crystal & symmetry & system & functional & remark & result & lab value \\
\hline
SiGe3O8 & Immm & - & HSE06@PBE & - & calculated direct band gap 4.180 eV & - \\
triclinic PdCuNa$_{4}$F$_{8}$ & #2 & biaxial ε$_{∥}$ = +0.8%, (100) plane & DFT-r2SCAN & - & magnetic moment per atom 0.07 μB/atom & - \\
rhombohedral Ca$_{3}$SiGe$_{5}$ & #146 & - & DFT-PBE & - & cell volume per atom 23.4 Å³ per atom & - \\
hexagonal AlInO$_{3}$ & #194 & - & LAK & - & directionally averaged hole effective mass (harmonic mean) 1.534 m₀ & - \\
orthorhombic CuCa$_{2}$Ge & #38 & - & PET-OMat-S (machine-learned potential) & - & cell volume per atom 25.0 Å³ per atom & - \\
orthorhombic Bi$_{2}$Te$_{3}$ & #62 & - & LDA (VWN) & - & calculated direct band gap 0.287 eV & Bi2Te3 (R-3m): smallest direct gap 0.18 eV \\
monoclinic ZnP$_{2}$O$_{6}$ & #15 & - & DFT-PBE & - & cell volume per atom 12.0 Å³ per atom & volume 11.31 Å³/atom (diffraction) \\
zinc blende ZnS & #216 & biaxial ε$_{∥}$ = +2.4%, (001) plane & DFT-PBEsol & - & directionally averaged hole effective mass (harmonic mean) 0.349 m₀; energy relative to the unstrained structure 5.843 meV per atom; mean in-plane stress (negative in compression) 2.080 GPa & unstrained ZnS (zincblende, F-43m): hole mass 0.59 m_e (300 K) \\
trigonal ordered In$_{0.5}$Ga$_{0.5}$Sb & #156 & biaxial ε$_{∥}$ = -3%, (0001) plane & DFT (LDA) & - & cell volume per atom 29.4 Å³ per atom & - \\
YLaGeI$_{2}$ & - & sheet, isotropic in-plane strain of -1.5% & HSE06@PBE & doubtful & ionisation energy 4.90 eV & - \\
B2NAs & P-6m2 & - & rev-vdW-DF2 & - & formation enthalpy 0.70 eV per atom & - \\
FeMn2CSn & P4/mmm & - & MACE-MPA-0 (machine-learned potential) & - & bulk modulus K 137 GPa & - \\
trigonal Ti$_{2}$ZrSr$_{3}$O$_{9}$ & #164 & - & SevenNet-0 (machine-learned potential) & - & lowest optical phonon frequency at Γ (imaginary shown as negative) -63.34 cm-1 & - \\
pyrochlore Sc$_{2}$Ge$_{2}$O$_{7}$ & - & biaxial ε$_{∥}$ = +0.8%, (111) plane & rigid-ion Morse (force field) & - & energy relative to the unstrained structure 1.110 meV per atom; mean in-plane stress (negative in compression) 2.150 GPa & - \\
Hf3Zr & Pmm2 & at 0.5 GPa & r²SCAN+SOC & - & electronic DOS in a window of about ±0.2 eV centered on the Fermi energy 0.693 states/eV per atom; average electron speed at the Fermi level 3.761 10⁵ m/s & - \\
rhombohedral ZrAl$_{2}$BaO$_{6}$ & #155 & external pressure of 4.5 GPa & rigid-ion Morse (force field) & - & cell volume per atom 10.7 Å³ per atom & - \\